Calculated properties

[r2SCAN+D3(BJ)] SiSSe (P21/c), uniaxial strain ∥ [001]: -1%: strong-absorption onset (α = 10 μm⁻¹) = 3.810 eV, 589 nm reflectivity = 17.94 %, refractive index n (λ = 589 nm) = 2.470, extinction coefficient at 589 nm = 0.000, refractive index n (λ = 193 nm) = 2.500, extinction coefficient at 193 nm = 1.604
[DFT-LDA] CdCr2C (Cm), up-up-down spin configuration (remark: doubtful): volume per atom = 11.7 Å³ per atom
[AM05] SrMgYTaO6 (F-43m) (remark: doubtful: it includes the strain energy of another functional's geometry): formation energy per atom = -3.02 eV atom⁻¹
[r2SCAN meta-GGA] Y3Pd2Al7 (R-3m), -1% uniaxial strain along [0001]: volume per atom = 18.7 Å³ per atom
[PET-OMat-S (machine-learned potential)] Sn2MoSSe5 (P3m1) (remark: doubtful: it includes the strain energy of another functional's geometry): formation energy per atom = -0.28 eV atom⁻¹
[r2SCAN+D3(BJ)] SeO3 (P-421c): volume per atom = 14.6 Å³ per atom; vs expt.: volume = 15.32 Å³/atom (diffraction)
[PET-MAD-S 1.6 (machine-learned potential)] AlAg4Mg3 (I4/mmm) (remark: without LO-TO splitting): top zone-centre optical mode = 260 cm⁻¹
[SevenNet-l3i5 (machine-learned potential)] Cu2UP2 (P-3m1), +2.25% biaxial (10-10) strain at constant perpendicular cell length: ΔE vs. the undeformed cell = 12.44 meV per atom, average in-plane stress (tensile positive) = 5.056 GPa
[DFT (PBEsol)] CoMn2Ge (F-43m), at 4 GPa: magnetization M = 0.75 μB/atom; vs expt.: CoMn2Ge (F-43m) at ambient pressure: saturation moment per atom = 0.7475 μB (polycrystal, 5 K, SQUID)
[SG4] Ir7Hg (Fm-3m): VRH shear modulus G = 168.2 GPa, E_VRH = 433.7 GPa, C11 = 507.1 GPa, C12 = 261.6 GPa, C44 = 207.6 GPa, Poisson's ratio (Voigt–Reuss–Hill average) = 0.289
[mTASK] Sn2Mn3 (Pnma), -2.25% biaxial (001) strain at constant perpendicular cell length: magnetization M = 2.07 μB/atom
[HSE06 hybrid DFT] Ga2Al5P6As (R3m), at 2 GPa: calculated E_g (direct) = 2.860 eV
[DFT (PBEsol)] SnCo2Ti (P4/mmm), (001) plane strained biaxially by -0.5%: calculated VBM–CBM gap = 0.00 eV
[rev-vdW-DF2] SnHf4Se6Te4 (P3m1): volume per atom = 27.3 Å³ per atom
[r2SCAN meta-GGA] TiS (P-6m2), at 4 GPa: electronic density of states near the Fermi level (within about 0.2 eV) = 0.155 states/eV per atom, mean Fermi speed = 2.532 10⁵ m/s
[DFT (PBEsol)] Hf3TaP4 (P3m1), on the lattice of Hf3ZrP4: electronic density of states near the Fermi level (within about 0.2 eV) = 0.356 states/eV per atom
[r2SCAN+rVV10+SOC] C16H11ClO (P1) (remark: doubtful): effective mass of electrons = 5.42 m0
[DFT (PBEsol)] CrLaO3 (Imma): volume per atom = 11.4 Å³ per atom; vs expt.: CrLaO3 (Pnma): volume = 11.68 Å³/atom (11 K, diffraction)
[AM05] Sr3Al3Si2SbO14 (P321), +1.5% biaxial strain in the (0001) plane, other dimensions held: calculated E_g (direct) = 4.038 eV
[DFT (PBEsol)] W2Ca2N5 (C2/m): electronic density of states near the Fermi level (within about 0.2 eV) = 0.191 states/eV per atom
[MGGAC] Hf2CSe (P63/mmc), +0.8% biaxial strain in the (0001) plane: calculated VBM–CBM gap = 0.00 eV
[r2SCAN meta-GGA] Pt4Se (P-421c): formation energy per atom = 0.14 eV atom⁻¹
[r2SCAN meta-GGA] Ba2PbZr2O7 (I4/mmm), at 10 GPa: directional harmonic mean hole mass ⟨1/m_h*⟩⁻¹ = 1.070 m0
[r2SCAN+D3(BJ)] tellurite (TeO2), (001) plane strained biaxially by -3%: effective mass of electrons = 0.49 m0